{"formula": "C2LaZr", "sg": "R-3m, rhombohedral", "xc": "DFT-r2SCAN", "volume [Å³/atom]": 16.3}
{"formula": "Cs2PbSe6Sn", "sg": "P1, triclinic", "case": "+1% (001) biaxial strain", "xc": "DFT-r2SCAN", "volume [Å³/atom]": 37.1}
{"formula": "S2Ta", "sg": "R-3m, rhombohedral", "xc": "rev-vdW-DF2", "volume [Å³/atom]": 19.3, "measured": "S2Ta (Fmm2): volume 35.06 Å³/atom (diffraction)"}
{"formula": "YRh2P2", "sg": "P4/nmm", "case": "+2% uniaxial strain along [001]", "xc": "PET-OMat-S (machine-learned potential)", "volume [Å³/atom]": 16.1}
{"formula": "Ag3Dy3GeSi2", "sg": "P-62m, hexagonal", "xc": "DFT-PBEsol", "volume [Å³/atom]": 19.7}
{"formula": "WCu5", "sg": "Amm2", "xc": "DFT-PBEsol", "volume [Å³/atom]": 12.3}
{"formula": "Ge5Si3C6", "sg": "Cm", "case": "-1% biaxial strain in the (001) plane", "xc": "DFT-r2SCAN", "volume [Å³/atom]": 12.7}
{"formula": "Nb2Ta", "sg": "Fd-3m, cubic", "xc": "WC", "volume [Å³/atom]": 18.2}
{"formula": "As2GaIn", "sg": "Pmc2_1, orthorhombic", "xc": "SevenNet-l3i5 (machine-learned potential)", "volume [Å³/atom]": 26.7}
{"formula": "IrPt2NiAl4", "sg": "Cmmm", "xc": "DFT-r2SCAN", "volume [Å³/atom]": 13.5}
{"formula": "Ag3F7Ge", "sg": "R3m, rhombohedral", "case": "uniaxial strain ∥ [11-20]: -3%", "xc": "SevenNet-l3i5 (machine-learned potential)", "volume [Å³/atom]": 13.8}
{"formula": "Al3Hf3PdPt2", "sg": "P-62m, hexagonal", "xc": "DFT-HSE06", "volume [Å³/atom]": 17.4}
{"formula": "Bi2CuU", "sg": "P4/nmm, tetragonal", "xc": "DFT-PBEsol", "remark": "not the ground state", "volume [Å³/atom]": 23.3}
{"formula": "MgAu2Al", "sg": "Fm-3m", "xc": "PET-OMat-S (machine-learned potential)", "volume [Å³/atom]": 17.1}
{"formula": "Br4Cs2F2Pb", "sg": "C2/m, monoclinic", "xc": "DFT-HSE06", "volume [Å³/atom]": 36.2}
{"formula": "O3SiZn", "sg": "Ibam, orthorhombic", "case": "uniaxial strain ∥ [001]: -2%", "xc": "MS1", "volume [Å³/atom]": 14.1, "measured": "unstrained O3SiZn (C2/c): volume 11.05 Å³/atom (diffraction)"}